Computed values

G0W0 from r2SCAN gives hafnium silicate (HfSiO4) in I41/amd, no. 141 a smallest direct quasiparticle gap from G0W0 on top of r2SCAN of 8.59 eV and a difference between the direct and fundamental band gaps (G0W0 from r2SCAN) of 0.37 eV. G0W0 from r2SCAN gives neodymium tantalate (NdTaO4) in P21/c, no. 14 (remark: 4f levels left out) a smallest direct quasiparticle gap from G0W0 on top of r2SCAN of 5.77 eV and a difference between the direct and fundamental band gaps (G0W0 from r2SCAN) of 0.13 eV. G0W0 from r2SCAN predicts that CdAl3PbAs5 in P1, no. 1 (start: r²SCAN) has a smallest direct quasiparticle gap from G0W0 on top of r2SCAN of 1.26 eV and a difference between the direct and fundamental band gaps (G0W0 from r2SCAN) of 0.00 eV. G0W0 from r2SCAN gives Be4TeS3 in Pmn21 (start: r²SCAN) a smallest direct quasiparticle gap from G0W0 on top of r2SCAN of 4.65 eV and a difference between the direct and fundamental band gaps (G0W0 from r2SCAN) of 0.15 eV. G0W0 from r2SCAN predicts that pyrochlore yttrium hafnate in Fd-3m, no. 227 has a smallest direct quasiparticle gap from G0W0 on top of r2SCAN of 5.40 eV and a difference between the direct and fundamental band gaps (G0W0 from r2SCAN) of 0.00 eV. G0W0 from r2SCAN gives Hf2N2Po in C2/c, no. 15 (start: r²SCAN) a smallest direct quasiparticle gap from G0W0 on top of r2SCAN of 1.87 eV and a difference between the direct and fundamental band gaps (G0W0 from r2SCAN) of 0.09 eV. G0W0 from r2SCAN predicts that CaYGaSe4 in Pnma (start: r²SCAN) has a smallest direct quasiparticle gap from G0W0 on top of r2SCAN of 3.61 eV and a difference between the direct and fundamental band gaps (G0W0 from r2SCAN) of 0.18 eV. Experiment gives CdAl2S4 (I-4) a band gap of 4.2 eV (tetragonal, approximate). G0W0 from r2SCAN gives defect chalcopyrite CdAl2S4 in I-4 a smallest direct quasiparticle gap from G0W0 on top of r2SCAN of 4.71 eV and a difference between the direct and fundamental band gaps (G0W0 from r2SCAN) of 0.05 eV. G0W0 from r2SCAN predicts that MgAl2Te4 in Pna21 (start: r²SCAN) has a smallest direct quasiparticle gap from G0W0 on top of r2SCAN of 3.07 eV and a difference between the direct and fundamental band gaps (G0W0 from r2SCAN) of 0.00 eV. G0W0 from r2SCAN predicts that samarium tantalum oxynitride (SmTaON2) in Pmn21, no. 31 (remark: 4f levels left out) has a smallest direct quasiparticle gap from G0W0 on top of r2SCAN of 2.48 eV and a difference between the direct and fundamental band gaps (G0W0 from r2SCAN) of 0.10 eV. G0W0 from r2SCAN predicts that MgGa2GeP4 in Pmn21, no. 31 (start: r²SCAN) has a smallest direct quasiparticle gap from G0W0 on top of r2SCAN of 2.37 eV and a difference between the direct and fundamental band gaps (G0W0 from r2SCAN) of 0.11 eV. G0W0 from r2SCAN gives In4SeS4 in Cm, no. 8 (start: r²SCAN) a smallest direct quasiparticle gap from G0W0 on top of r2SCAN of 1.92 eV and a difference between the direct and fundamental band gaps (G0W0 from r2SCAN) of 0.48 eV. G0W0 from r2SCAN predicts that Pt3Se2S4 in P3m1, no. 156 (start: r²SCAN) has a smallest direct quasiparticle gap from G0W0 on top of r2SCAN of 1.17 eV and a difference between the direct and fundamental band gaps (G0W0 from r2SCAN) of 0.38 eV. G0W0 from r2SCAN predicts that LiCdGaS3 in Cc, no. 9 (start: r²SCAN) has a smallest direct quasiparticle gap from G0W0 on top of r2SCAN of 3.98 eV and a difference between the direct and fundamental band gaps (G0W0 from r2SCAN) of 0.00 eV. G0W0 from r2SCAN gives AcAsS in P21/m (start: r²SCAN) a smallest direct quasiparticle gap from G0W0 on top of r2SCAN of 1.09 eV and a difference between the direct and fundamental band gaps (G0W0 from r2SCAN) of 0.00 eV. G0W0 from r2SCAN predicts that MgHf(BO3)2 in R-3, no. 148 has a smallest direct quasiparticle gap from G0W0 on top of r2SCAN of 8.21 eV and a difference between the direct and fundamental band gaps (G0W0 from r2SCAN) of 0.16 eV. G0W0 from r2SCAN gives Na3GaP2 in Ibam, no. 72 a smallest direct quasiparticle gap from G0W0 on top of r2SCAN of 2.29 eV and a difference between the direct and fundamental band gaps (G0W0 from r2SCAN) of 0.11 eV. G0W0 from r2SCAN gives T2-MgAl2C2 in P-3m1, no. 164 a smallest direct quasiparticle gap from G0W0 on top of r2SCAN of 4.08 eV and a difference between the direct and fundamental band gaps (G0W0 from r2SCAN) of 1.34 eV. Experiment gives SrPbO3 (Pnma) a band gap of 1.76 eV (optical). G0W0 from r2SCAN predicts that orthorhombic strontium plumbate in Pnma, no. 62 (start: r²SCAN) has a smallest direct quasiparticle gap from G0W0 on top of r2SCAN of 1.62 eV and a difference between the direct and fundamental band gaps (G0W0 from r2SCAN) of 0.00 eV. G0W0 from r2SCAN predicts that Ba4Sr4Ca4H5F19 in P-42m, no. 111 (start: r²SCAN) has a smallest direct quasiparticle gap from G0W0 on top of r2SCAN of 6.45 eV and a difference between the direct and fundamental band gaps (G0W0 from r2SCAN) of 0.00 eV. G0W0 from r2SCAN gives potassium bismuthate (KBiO3) in R-3, no. 148 (start: r²SCAN) a smallest direct quasiparticle gap from G0W0 on top of r2SCAN of 3.31 eV and a difference between the direct and fundamental band gaps (G0W0 from r2SCAN) of 0.16 eV. G0W0 from r2SCAN gives ZnAl2GeAs4 in Cmc21, no. 36 (start: r²SCAN) a smallest direct quasiparticle gap from G0W0 on top of r2SCAN of 1.16 eV and a difference between the direct and fundamental band gaps (G0W0 from r2SCAN) of 0.12 eV. G0W0 from r2SCAN predicts that InBF4 in Pnma has a smallest direct quasiparticle gap from G0W0 on top of r2SCAN of 7.64 eV and a difference between the direct and fundamental band gaps (G0W0 from r2SCAN) of 0.03 eV. When Zn3V2O8 (Cmce) is measured, the band gap is 2.96 eV (powder, UV-vis absorption edge with integrating sphere). G0W0 from r2SCAN predicts that Zn3V2O8 in P21/c has a smallest direct quasiparticle gap from G0W0 on top of r2SCAN of 5.34 eV and a difference between the direct and fundamental band gaps (G0W0 from r2SCAN) of 0.04 eV.